- (010) SnHfS3 surface [Pnma], d_slab = 3.7 Å: GGA-PBEsol surface energy γ 0.42 J/m2
- 3R-MoSSe [R3m], sheet, 2 layers: PBE+D3(BJ) (remark: doubtful) conduction-band effective mass 0.55 mₑ
- (0001) Pt2Si3 surface [P6_3/mmc], d_slab = 12.1 Å: rSCAN calculated VBM–CBM gap 0.00 eV
- matlockite (PbFCl), (100) surface plane, d_slab = 6.1 Å: LDA (remark: doubtful: it includes the strain energy of another functional's geometry) surface energy γ 0.53 J/m2
- CoNi3Si8 [P4/mmm]: GGA-PBEsol density of electronic states g(E) within roughly 0.4 eV on either side of the Fermi level 0.184 states/eV per atom
- Al8P4Sb3As [R3m]: PET-MAD-S 1.6 (machine-learned potential) enthalpy of formation -0.46 eV per atom
- GeSiO4 [Cmmm], (010) surface, 12.2 Å film: LDA electron affinity χ 5.86 eV
- LiGaS2 [R3m]: PBE+D4 enthalpy of formation -1.02 eV per atom
- Hf4TiCrC2N4 [Amm2]: r²SCAN density of electronic states g(E) within roughly 0.4 eV on either side of the Fermi level 0.269 states/eV per atom, spin polarization near E_F 6.32 %, largest single-site spin moment (m_max) 2.942 μ_B
- Y3InAs2Br6 [Fmmm]: WC (remark: doubtful: the cell and its end members may not have kept one structure) ΔE_mix vs. P4/mmm Y2AsBr3 and P4/mmm In2AsBr3 14.62 meV/atom
- GaAl3N4 [Cm], Pb atom occupying an Al lattice site (site 2 of 3), biaxial ε_∥ = +2.4% in (001) ∥ {10-11}_hex of the parent lattice, 8.33% Pb-doped: GGA-PBEsol calculated largest gap near E_F 1.646 eV, calculated E_gap (HOMO-LUMO) 0.000 eV [expt.: Al0.75Ga0.25N (alloy, wurtzite, P63mc): band gap 5.25 eV (film, 300 K, deep-UV photoluminescence)]
- ScIn3N4 [Pm-3m], Hg atom occupying a Sc lattice site, 1 of 4 replaced: SevenNet-0+D3(BJ) (machine-learned potential) substitutional energy 5.74 eV
- (110) full-Heusler MnCo2Si surface, d_slab = 7.9 Å: GGA-PBEsol E_vac − E_F 4.88 eV
- KRbHfCl6 [F-43m]: r²SCAN mean atomic volume 28.3 Å^3/atom
- (111) L12 Au3Li surface, d_slab = 4.6 Å: GGA-PBEsol average nearest-neighbour interatomic distance 2.792 Å, separation of the film's two opposite outermost atomic planes 2.363 Å, min. internuclear distance 2.785 Å
- (001) rock-salt ScN surface [Fm-3m], d_slab = 20.1 Å: GGA-PBEsol E_vac − E_F 3.62 eV